Simulation summary

Rb₄SrGd₂ThO₈ in #12 by r2SCAN+rVV10 -> shear modulus 44 GPa, Young's modulus 111 GPa
Tm₄Ir₃Pt₉ in #221 by r²SCAN -> shear modulus 101 GPa, Young's modulus 260 GPa
MgMoO₄ in #63 by r²SCAN -> shear modulus 44 GPa, Young's modulus 108 GPa
Ag₄(SO₄)Te in #198 by r²SCAN -> shear modulus 16 GPa, Young's modulus 43 GPa
Sr₂LaN₂ in #166 by r2SCAN+rVV10 -> shear modulus 14 GPa, Young's modulus 38 GPa
AgMgAlS3 in C2221 by r2SCAN+rVV10 -> shear modulus 18 GPa, Young's modulus 49 GPa
MnCo in Cmmm by r²SCAN -> shear modulus 92 GPa, Young's modulus 226 GPa
BaLaGa₃O₇ in #35 by r²SCAN -> shear modulus 45 GPa, Young's modulus 117 GPa
IrSiAs in #31 by r²SCAN -> shear modulus 120 GPa, Young's modulus 295 GPa
La₃Pt₃Bi₄ in #220 by r2SCAN+rVV10 -> shear modulus 26 GPa, Young's modulus 70 GPa
Ni18Ge7Si2 in P-6m2 by r²SCAN -> shear modulus 45 GPa, Young's modulus 124 GPa
LiBaPd in #129 by r²SCAN -> shear modulus 14 GPa, Young's modulus 36 GPa
ordered In₀.₈Al₀.₂N in #8 by r²SCAN -> shear modulus 66 GPa, Young's modulus 173 GPa
MnAuS2 in P63/mmc by r²SCAN -> shear modulus 18 GPa, Young's modulus 49 GPa
rock-salt ZrC in Fm-3m by r2SCAN+rVV10 -> shear modulus 174 GPa, Young's modulus 419 GPa; vs measured: shear modulus 172 GPa (single crystal, 298 K), Young's modulus 402 GPa (nanoindentation)
TiNb3Re2B4 in Pmm2 by r²SCAN -> shear modulus 136 GPa, Young's modulus 350 GPa
Mg₂BN₂F in #187 by r2SCAN+rVV10 -> shear modulus 29 GPa, Young's modulus 79 GPa
SrCd2As2 in Pnma by r2SCAN+rVV10 -> shear modulus 17 GPa, Young's modulus 46 GPa
YAu₃Zn₂ in #194 by r²SCAN -> shear modulus 31 GPa, Young's modulus 84 GPa
Mn₈Co₁₃As₈ in #119 by r²SCAN -> shear modulus 78 GPa, Young's modulus 205 GPa
CaSnSe2 in R-3m by r2SCAN+rVV10 -> shear modulus 32 GPa, Young's modulus 79 GPa
Lu4Te5 in I4/m by r²SCAN -> shear modulus 34 GPa, Young's modulus 83 GPa
Zr₄TaGe₃ in #140 by r²SCAN -> shear modulus 68 GPa, Young's modulus 176 GPa
Ti3P-type Nb₃Si in #86 by r²SCAN -> shear modulus 78 GPa, Young's modulus 205 GPa
PtTi2O6 in P42/mnm by r²SCAN -> shear modulus 98 GPa, Young's modulus 258 GPa
Cs4Cu3AuSi4S12 in C2 by r2SCAN+rVV10 -> shear modulus 7 GPa, Young's modulus 17 GPa
LiSiB₆ in #166 by r²SCAN -> shear modulus 166 GPa, Young's modulus 377 GPa
Na₃ErI₆ in #5 by r2SCAN+rVV10 -> shear modulus 8 GPa, Young's modulus 21 GPa
Hf₅Sn₇O₂₄ in #3 by r2SCAN+rVV10 -> shear modulus 87 GPa, Young's modulus 227 GPa
Mg2GaPN4 in Pmn21 by r²SCAN -> shear modulus 90 GPa, Young's modulus 231 GPa
ordered InTe₀.₇₅Se₀.₂₅ in #13 by r2SCAN+rVV10 -> shear modulus 16 GPa, Young's modulus 44 GPa
Zr2Cu2GeSi in P21/m by r²SCAN -> shear modulus 85 GPa, Young's modulus 215 GPa